DFT results

| compound | space group | case | functional | remark | result | experimental value |
|---|---|---|---|---|---|---|
| ordered Li₃Cd₀.₅Zn₀.₅ | #166 | Au replacing Li (AuLi) (next to 1 Cd, 10 Li and 3 Zn), site fraction 1/24 | DFT (PBEsol) | - | density of states within about 0.4 eV of the Fermi level 0.405 states/eV per atom | - |
| titanium aluminide (100) | #129 | film 7.0 angstroms in thickness | r2SCAN+rVV10 | doubtful: it includes the strain energy of another functional's geometry | surface energy 2.0 J/m2 | - |
| MnNi₃Ti₂O₈ | #166 | - | rigid-ion Morse (force field) | - | transverse speed of sound in a polycrystal 3.929 km/s; elastic Debye temperature 589.9 K | - |
| ordered Sn₀.₃₇₅Si₀.₁₂₅Ge₀.₅ | #38 | - | DFT (PBE) | - | formation energy 0.2 eV/atom | - |
| SrCaSi (010) | #62 | film 9.8 angstroms in thickness | DFT (PBEsol) | - | surface energy 0.8 J/m2 | - |
| orthorhombic platinum silicide | - | Al replacing Si (AlSi), 25% Al-doped | DFT (PBEsol) | - | lattice constant a 5.538 Å; lattice constant b 3.610 Å; lattice constant c 5.990 Å; mean distance from the doped site to its 8 nearest neighbours 2.618 Å; change in volume per atom 0.514 % | - |
| HfZrNbN₃ (010) | #44 | film 4.5 angstroms in thickness | DFT (PBE) | - | work function 2.7 eV | - |
| TaMoN | #129 | - | DFT (PBE) | - | formation energy -0.8 eV/atom | - |
| θ-aluminium oxide (100) | #12 | film 22.7 angstroms in thickness | PBE+D3(BJ) | - | ionization energy 6.7 eV | - |
| fcc titanium (001) | - | film 10.3 angstroms in thickness | DFT (PBEsol) | - | density of states within about 0.2 eV of the Fermi level 1.936 states/eV per atom | - |
| TiS2 | P-3m1 | sheet, 2 layers | PBE+D3(BJ) | - | mean distance to the nearest neighbour 2.413 Å; height between the outermost atoms 8.460 Å; mean spacing of the layers 5.586 Å | - |
| AlB₂P₃ | #156 | neutral P antisite on the B site (PB) (site 2 of 2), calculated in a cell of 24 atoms | DFT (PBE) | - | mean outward shift of the defect site's first shell of neighbours 0.215 Å; largest shift of a host atom 0.221 Å | - |
| MnZn₅O₆ | #156 | Ga replacing Zn (GaZn) (site 4 of 5), 20% Ga-doped | DFT (PBE) | - | density of states within about 0.4 eV of the Fermi level 0.096 states/eV per atom; spin polarisation near the Fermi level 16.04 %; net spin moment of the cell 5.005 μB; largest spin moment on one atom 3.938 μB | - |
| ScInN2 | P4/mmm | (110) surface, 9.1 Å film | WC | - | electron affinity 3.7 eV | - |
| ordered Hf₀.₂₅Zr₀.₂₅Ti₀.₅N | #12 | neutral missing Hf atom (VHf), 32-atom host supercell, chemical potentials taken from the elemental phases | r2SCAN+SOC | doubtful: it includes the strain energy of another functional's geometry | formation energy 2.1 eV | - |
| ZrMoIr₂Si₂ | #31 | - | MACE-MPA-0 (machine-learned potential) | without LO-TO splitting | highest zone-center phonon frequency 355 cm-1 | - |
| ordered Mg₀.₅Zn₀.₅HfO₃ | #146 | - | SevenNet-l3i5 (machine-learned potential) | - | volume 12 Å³/atom | - |
| NbSSe | R3m | sheet, 4 layers | PBE+D3(BJ) | doubtful | work function 5.8 eV | - |
| pyrite-type PtSb2 | Pa-3 | neutral Sb-on-Pt antisite, 24-atom cell | r2SCAN meta-GGA | - | mean outward shift of the defect site's first shell of neighbours 0.178 Å; largest shift of a host atom 0.181 Å | - |
| ordered In₀.₂Ga₀.₄Al₀.₄Sb (112̄0) | #160 | film 8.9 angstroms in thickness | DFT-LDA | - | ionization energy 4.9 eV | - |
| palladium | - | (101̄0) slab, thickness ≈ 9 Å, Rh substituted for the outermost Pd | WC | doubtful | density of states within about 0.2 eV of the Fermi level 2.021 states/eV per atom | - |
| CaAl2Si2-type BaCd₂As₂ | - | - | DFT (PBE) | - | lattice constant a 4.584 Å; lattice constant c 7.763 Å; density 6.019 g/cm³; mean distance to the nearest neighbour 2.887 Å; shortest distance between two atoms 2.773 Å | a = 4.492, c = 7.689 Å (powder X-ray diffraction) |
| WTi3C4 | R-3m | - | DFT (PBEsol) | - | formation energy -0.7 eV/atom | - |
| MgAl (001) | #227 | film 4.2 angstroms in thickness | DFT-LDA | doubtful: it includes the strain energy of another functional's geometry | surface energy 1.0 J/m2 | - |